| crystal | symmetry | system | method | remark | result | measured |
|---|---|---|---|---|---|---|
| sodium bismuth sulfide (NaBiS2) | R-3m | (11-20)-oriented surface, thickness t = 4.0 Å | PBEsol | - | electron affinity 2.58 eV | - |
| TaWS2Te2 | Cm | sheet, layer number N = 1 | vdW-DF-cx | - | theoretical band gap 0.00 eV | - |
| MgZn3S3Te | P3m1 | - | PBEsol | - | lattice constant a 3.971 Å; lattice constant c 12.96 Å | - |
| ZnTi4As4Se | I4/mmm | (001) surface, 7.6 Å film | rev-vdW-DF2 | - | work function 4.11 eV | - |
| SnSi5 | I-4m2 | (100)-oriented surface, film thickness: 4.0 Å, termination: H | LDA | doubtful: it includes the strain energy of another functional's geometry | surface energy relative to the bulk and H2 molecules 0.066 J/m² | - |
| BaSrZrTiO6 | Pm | - | HSE06 | - | theoretical band gap 3.73 eV | - |
| α-molybdenum trioxide | - | sheet, layer number N = 1 | PBEsol | - | mean electron effective mass 0.58 m_e | - |
| skippenite (Bi2Se2Te) | R-3m | sheet, 2-layer | r2SCAN+D4 | - | ionization energy 5.70 eV | - |
| ScTaPt2 | Amm2 | - | PBEsol | - | formation energy -0.87 eV/atom | - |
| AuCuSn2 | P-6m2 | (11-20)-oriented surface, thickness t = 10.6 Å | PBEsol | doubtful | density of states within about 0.2 eV of the Fermi level 0.399 states/eV per atom | - |
| 6H-CdI2 | P-3m1 | sheet, 4 layers | PBE+D3(BJ) | - | ionization energy 6.23 eV | - |
| cubic SrTiO3 | Pm-3m | Ag substituting for Sr, 1 in 8 | PBEsol | - | theoretical widest gap near the Fermi level 1.974 eV; theoretical gap between filled and empty levels 0.000 eV | undoped SrTiO3 (perovskite, Pm-3m): band gap = 3.3 eV |
| LiC | Immm | Ga substituting for C, 1 in 16 | PW91 | - | net spin moment of the cell 1 μB; largest spin moment on one atom 0.401 μB | - |
| Mg2WMoO8 | C2 | - | PBE | - | density 4.768 g/cm³; mean distance to the nearest neighbour 1.859 Å; lattice constant a 6.314 Å; lattice constant b 13.39 Å; lattice constant c 4.883 Å; β of the conventional cell 129.6 ° | - |
| magnesium phosphide (Mg3P2) | Pn-3m | (111)-oriented surface, thickness t = 10.4 Å | PBE0@PBE | - | theoretical smallest direct gap 2.752 eV | bulk Mg3P2 (Ia-3): band gap = 1.6 eV (approximate value) |
| defect stannite ZnIn2Se4 | I-42m | (101) surface, 5.1 Å film | r2SCAN | - | electron affinity 4.80 eV | - |
| Sn3GeO8 | Pmm2 | neutral V(Sn) (site 6 of 6), relative to the pure elements, supercell of 24 atoms | PBE | - | formation energy 11.17 eV | - |
| rutile titanium dioxide | P42/mnm | neutral V(Ti), 24 atoms/cell | HSEsol | - | theoretical widest gap near the Fermi level 1.533 eV; theoretical gap between filled and empty levels 0.329 eV; net spin moment of the cell 4 μB; largest spin moment on one atom 0.782 μB | undoped TiO2 (rutile, P42/mnm): band gap = 3.0 eV (bulk) |
| SrCaTi2O6 | I-42m | - | PET-MAD-S 1.6 (machine-learned potential) | - | volume 11.5 Å³/atom | - |
| zinc-blende GaP | F-43m | (110) surface, 15.6 Å film | PBEsol | - | ionization energy 5.34 eV | ionisation energy = 6.01 eV ((110) face) |
| GeSi5C5Sn | Cm | neutral V(Si) (site 5 of 5), 36 atoms/cell | PBEsol | - | density of states within about 0.4 eV of the Fermi level 0.041 states/eV per atom | - |
| PbLi2Sn | Fm-3m | (110) surface, 7.4 Å film | HSE06 | - | theoretical band gap 0.00 eV | - |
| alumina (Al2O3) | R-3 | neutral V(Al) (site 3 of 3), aluminum-rich, 40 atoms/cell | PBE | - | formation energy 10.83 eV | - |
| BiSbTe3 | R3m | sheet, 3 layers | PBE+D3(BJ) | doubtful | ionization energy 4.69 eV | - |